[DFT-r2SCAN] DyPo2 (#63) (remark: 4f moments left out): net magnetization = 0.00 μ_B/atom
[r2SCAN+rVV10] MnBr3 (P-1): ρ = 4.48 g/cm^3, decomposition energy ΔEd (compound minus competing phases) = -29 meV/atom, cohesion energy = 2.92 eV per atom
[vdW-DF-cx] rhombohedral lead zirconate (#161): net magnetization = 0.00 μ_B/atom
[r2SCAN+rVV10] Cs2NaLuCl6 (#166): formation energy = -2.51 eV per atom [experiment: Cs2NaLuCl6 (ideal cryolite (elpasolite), cubic, Fm-3m): formation enthalpy = -2390 kJ/mol (single crystal, 298 K, solution calorimetry with thermochemical cycle)]
[r2SCAN+rVV10] Ga2SO2(SO4)2F2 (#8): ρ = 3.10 g/cm^3, decomposition energy ΔEd (compound minus competing phases) = 50 meV/atom, cohesion energy = 4.40 eV per atom
[DFT-PBE] Ca4Gd2Mg3 (I4/mmm): site magnetic moment (max.) = 7.19 μB, μ0M = 0.00 T, magnitude of the spin polarisation of the Fermi-level density of states = 0.0 %, E(lowest non-FM order) − E(FM) = -9 meV per magnetic atom
[DFT-r2SCAN] Ba2LuNbO6 (I4/m): formation energy = -3.41 eV per atom
[DFT-r2SCAN] barium metatantalate (#123): ρ = 7.77 g/cm^3, decomposition energy ΔEd (compound minus competing phases) = 56 meV/atom, cohesion energy = 7.08 eV per atom [experiment: BaTa2O6 (hexagonal, P6/mmm): density = 7.65 g/cm³ (experimental density)]
[DFT-r2SCAN] CrWN2 (#63): compression modulus = 272 GPa
[DFT-r2SCAN] SrRuH3 (#221): average volume per atom = 10.5 Å3/atom
[r2SCAN+U] CuMnP2O7 (#5): site magnetic moment (max.) = 4.10 μB, μ0M = 0.00 T, E(lowest non-FM order) − E(FM) = -28 meV per magnetic atom
[r2SCAN+U] CaMnO2Cl (#63): average volume per atom = 16.8 Å3/atom